Simulation summary

* rock-salt SrO (space group Fm-3m): r2SCAN+D4 orientationally averaged electronic relative permittivity εr,∞ 3.520, long-wavelength index of refraction (isotropic average) 1.876, birefringence Δn (ne − no) 0.000 [experiment: electronic permittivity 3.46 (rocksalt), refractive index 1.88 (rock-salt, at 535 nm)]
* Cs5AgI4 (space group I4/mmm): r2SCAN+D4 (remark: doubtful: differences from other cells or methods may come from unequal k-meshes, smearings or other settings) orientationally averaged electronic relative permittivity εr,∞ 2.990
* CuAl4InO8 (space group R3m): r2SCAN+D3(BJ) (remark: doubtful) orientationally averaged electronic relative permittivity εr,∞ 3.674, long-wavelength index of refraction (isotropic average) 1.917
* SrSn2Te3 (space group C2/m): r2SCAN (remark: doubtful: the cells may differ in a second way, such as a distortion that only some of them made, so their differences needn't come from the stated change) orientationally averaged electronic relative permittivity εr,∞ 18.89
* LaAlCl6 (space group Fm-3m): EV93 orientationally averaged electronic relative permittivity εr,∞ 2.799, long-wavelength index of refraction (isotropic average) 1.673, birefringence Δn (ne − no) 0.000
* Lu4N2Te2Se (space group C2/m): r2SCAN orientationally averaged electronic relative permittivity εr,∞ 7.447, long-wavelength index of refraction (isotropic average) 2.729
* Ba2PdPtH8 (space group C2/m): r2SCAN orientationally averaged electronic relative permittivity εr,∞ 4.513, long-wavelength index of refraction (isotropic average) 2.124
* perovskite potassium metatantalate, +3.6% [001]/[110] shear strain: HLE16 orientationally averaged electronic relative permittivity εr,∞ 5.534, long-wavelength index of refraction (isotropic average) 2.352 [experiment: unstrained KTaO3 (Pm-3m): electronic permittivity 4.3 (single crystal, infrared reflectivity), refractive index 2.152 (single crystal, refractive index at 1539 nm)]
* Ca3PbS4 (space group P4/mmm): PBEsol (remark: doubtful) orientationally averaged electronic relative permittivity εr,∞ 7.871, long-wavelength index of refraction (isotropic average) 2.806
* KBaBi (space group F-43m): PBEsol (remark: doubtful) orientationally averaged electronic relative permittivity εr,∞ 6.872, lattice thermal conductivity at 300 K, averaged over x, y and z 2.499 W/m·K, average lattice thermal conductivity of the isotopically pure crystal at 300 K 2.503 W/m·K, long-wavelength index of refraction (isotropic average) 2.621
* strontium trisulfide (space group Aea2): r2SCAN+D3(BJ) (remark: doubtful) orientationally averaged electronic relative permittivity εr,∞ 4.955, long-wavelength index of refraction (isotropic average) 2.226
* ordered Mg0.25Cd0.5Zn0.25Se (space group Amm2): PBEsol (remark: doubtful) orientationally averaged electronic relative permittivity εr,∞ 6.884, lattice thermal conductivity at 300 K, averaged over x, y and z 5.580 W/m·K, average lattice thermal conductivity of the isotopically pure crystal at 300 K 5.699 W/m·K, long-wavelength index of refraction (isotropic average) 2.624
* K2OsO2Br3Cl (space group Fmm2): PBEsol orientationally averaged electronic relative permittivity εr,∞ 3.371, long-wavelength index of refraction (isotropic average) 1.836
* ordered LiTa0.5Nb0.5O2 (space group P-3m1), 2/2 SL: PBEsol orientationally averaged electronic relative permittivity εr,∞ 8.130, lattice thermal conductivity at 300 K, averaged over x, y and z 20.88 W/m·K, κph(300 K) perpendicular to the c axis 29.72 W/m·K, κL,c(300 K) 3.211 W/m·K, average lattice thermal conductivity of the isotopically pure crystal at 300 K 21.12 W/m·K, long-wavelength index of refraction (isotropic average) 2.851
* Ba2HfPtO6 (space group Fm-3m): PBEsol orientationally averaged electronic relative permittivity εr,∞ 5.888, long-wavelength index of refraction (isotropic average) 2.427, birefringence Δn (ne − no) 0.000
* Sc2S2Te (space group Immm): PBEsol (remark: doubtful) orientationally averaged electronic relative permittivity εr,∞ 10.99, lattice thermal conductivity at 300 K, averaged over x, y and z 5.316 W/m·K, average lattice thermal conductivity of the isotopically pure crystal at 300 K 5.360 W/m·K, long-wavelength index of refraction (isotropic average) 3.316
* selenious anhydride (space group P41212): r2SCAN orientationally averaged electronic relative permittivity εr,∞ 4.564, long-wavelength index of refraction (isotropic average) 2.136, birefringence Δn (ne − no) 0.113 [experiment: SeO2 (P42/mbc): refractive index 1.76 (at 589 nm), size of the birefringence 0.03 (at 589 nm)]
* CsAlS2 (space group C2/c): r2SCAN+D4 orientationally averaged electronic relative permittivity εr,∞ 3.308, long-wavelength index of refraction (isotropic average) 1.819
* Mg2SiTe3Se (space group Cm): HLE16 orientationally averaged electronic relative permittivity εr,∞ 4.711, long-wavelength index of refraction (isotropic average) 2.171
* magnesium metaniobate (space group C2/m): r2SCAN+D3(BJ) orientationally averaged electronic relative permittivity εr,∞ 4.124, long-wavelength index of refraction (isotropic average) 2.031
* calcium titanium trioxide (space group R-3): AM05 orientationally averaged electronic relative permittivity εr,∞ 4.743, long-wavelength index of refraction (isotropic average) 2.178, birefringence Δn (ne − no) -0.251 [experiment: CaTiO3 (Pnma): electronic permittivity 6 (from n squared); CaTiO3 (perovskite, Pnma): refractive index 2.34 (mean index), size of the birefringence 0.017 (at 589 nm)]
* HfZr2SiO8 (space group P-42m): r2SCAN+D3(BJ)-ATM orientationally averaged electronic relative permittivity εr,∞ 4.584, long-wavelength index of refraction (isotropic average) 2.141, birefringence Δn (ne − no) -0.008
* Ruddlesden-Popper Ba2ZrO4 (space group I4/mmm), -4.5% biaxial strain in the (001) plane: EV93 orientationally averaged electronic relative permittivity εr,∞ 4.394, long-wavelength index of refraction (isotropic average) 2.096, birefringence Δn (ne − no) -0.016
* MgCd2S2Te (space group Imm2): r2SCAN orientationally averaged electronic relative permittivity εr,∞ 5.418, long-wavelength index of refraction (isotropic average) 2.328